Computed values

compound & space group & system & theory & remark & result & measured \\
\hline
CsO & Immm & (010) surface, 12.7 Å film & optB86b-vdW & - & electron affinity χ 1.69 eV & - \\
SiGe & C2/c & neutral Ge vacancy, 32-atom cell & GFN1-xTB (tight binding) & - & density of states within about 0.4 eV of the Fermi energy 0.295 states/eV per atom & - \\
PdAuSn8 & C222 & (010) surface, 5.8 Å film & PBE & doubtful & density of states within about 0.2 eV of the Fermi energy 0.200 states/eV per atom & - \\
NiPdSi & #157 & - & r²SCAN & - & density of states within about 0.4 eV of the Fermi energy 0.232 states/eV per atom & - \\
Fe7Ni & Cmmm & - & PW91 & - & density of states within about 0.4 eV of the Fermi energy 1.103 states/eV per atom; near-E$_{F}$ spin polarization -7.83 %; max. atomic spin moment m$_{s}$ 2.379 Bohr magnetons & - \\
Al$_{2}$Ga$_{2}$InN$_{5}$ & #8 & neutral V$_{\mathrm{Al}}$ center (site 2 of 2), 30-atom cell & PBEsol & - & M$_{tot}$ per cell 3.001 Bohr magnetons; max. atomic spin moment m$_{s}$ 0.480 Bohr magnetons & - \\
CoPd & #166 & - & PBEsol & - & mean atomic volume 12.7 A^3/atom & - \\
GeHfSi$_{3}$Ti & #5 & - & r²SCAN & - & calculated energy band gap 0.00 eV & - \\
(11$\bar{2}$0)-oriented Al$_{2}$Si$_{2}$Y surface & #164 & 10.4 Å film & PBEsol & - & Fermi-level density of states 0.288 states/eV per atom & - \\
GeSiW & #107 & - & PBEsol & without LO-TO splitting & ω$_{max}$(Γ) 375 cm⁻¹ & - \\
LiBr & - & (001) film, about 14 Å thick, with Na for the outermost Li & PBEsol & - & calculated energy band gap 4.67 eV & - \\
HfO$_{8}$Ti$_{2}$Zr & #38 & - & AM05 & - & mean atomic volume 10.4 A^3/atom & - \\
C$_{2}$HfTa & #8 & N$_{\mathrm{C}}$ center (site 1 of 6), 16.7% N & r²SCAN & - & density of states within about 0.4 eV of the Fermi energy 0.263 states/eV per atom & - \\
(110)-oriented GaLi$_{2}$Pd surface & #216 & 12.8 Å film & PBEsol & - & γ$_{surf}$ 1.06 J m-2 & - \\
hafnium titanate (HfTiO$_{4}$) & #4 & - & PBEsol & - & unit-cell parameter a 4.837 Å; unit-cell parameter b 4.934 Å; length of lattice vector c 5.085 Å; crystal density 7.947 g/cm^3; average nearest-neighbor distance 1.959 Å; β angle of the conventional unit cell 90.08 degrees & HfTiO4 (Pbcn): density = 7.21 g/cm³ \\
MgSe$_{2}$Zn & - & (11$\bar{2}$0)-oriented film, about 8 Å thick ({110} on the underlying cubic axes), with O for the outermost Se & PBEsol & - & electron affinity χ 3.72 eV & - \\
HfSe$_{4}$Zr & #12 & free-standing 2D crystal, 2 layers & HSE06 & - & electron affinity χ 4.98 eV & - \\
AuCuSn$_{2}$ & #164 & - & r²SCAN & - & density of states within about 0.4 eV of the Fermi energy 0.354 states/eV per atom & - \\
Al$_{3}$GaN$_{8}$Sc$_{4}$ & #6 & - & PBEsol & - & calculated widest band gap in the vicinity of the Fermi level 0.574 eV; calculated gap between the highest occupied and lowest unoccupied levels 0.574 eV & - \\
defect stannite HgIn$_{2}$Te$_{4}$ & - & - & AM05 & - & mean atomic volume 35.2 A^3/atom & HgIn2Te4 (I-4): volume = 33.81 Å³/atom (diffraction) \\
titanium nitride (TiN) & - & (001) slab, 4.2 Å film & RPBE & - & density of states within about 0.2 eV of the Fermi energy 0.561 states/eV per atom & - \\
SSe$_{2}$TeZn$_{4}$ & #111 & - & GLLB-SC & - & calculated energy band gap 2.03 eV & - \\
(110)-oriented B2 CoTi surface & - & 10.5 Å film & vdW-DF2 & - & calculated energy band gap 0.00 eV & bulk CoTi (Pm-3m): band gap = 0 eV (a metal, no gap) \\
NO$_{2}$SrTa & #26 & - & PBEsol & - & enthalpy of formation -2.50 eV per atom & - \\
As$_{3}$Ga$_{5}$InP$_{3}$ & #6 & Ge$_{\mathrm{P}}$ center (site 2 of 3), 1 in 6 & PET-OMat-S (machine-learned potential) & - & energy of substitution 1.16 eV & - \\
Pb4S2SeTe & R3m & neutral S vacancy (site 2 of 2), under -2% of biaxial strain in the (0001) plane, 32-atom cell, from the pure elements & PW91 & doubtful: it includes the strain energy of another functional's geometry & E$_{form}$ 2.12 eV & - \\
clausthalite (lead selenide) & - & Ag$_{\mathrm{Pb}}$ center, 6.25% Ag & PBE & - & calculated widest band gap in the vicinity of the Fermi level 0.318 eV; calculated gap between the highest occupied and lowest unoccupied levels 0.000 eV & undoped PbSe (Fm-3m): band gap = 0.27 eV (approximate) \\
lithium gallate (LiGaO$_{2}$) & #141 & (001) slab, 6.4 Å film & r²SCAN & - & calculated energy band gap 1.90 eV & LiGaO2 (Pna21): optical gap = 5.6 eV (at an unstated temperature, on a sample made by ion exchange) \\
indium nitride (InN) & - & (11$\bar{2}$0) slab, 8.8 Å film & PBEsol & - & electron affinity χ 5.00 eV & InN (P63mc): electron affinity = 5.7 eV \\
LaCuOTe & P4/nmm & (100) surface, 6.3 Å film & PBE & - & electron affinity χ 2.21 eV & - \\
Ruddlesden-Popper barium orthostannate & #139 & - & HSE06@PBE & - & calculated smallest valence-to-conduction band gap at the same k-point 5.131 eV & - \\
AsGa$_{3}$InPSb$_{2}$ & #8 & - & PBEsol & - & closest atom–atom distance 2.394 Å & - \\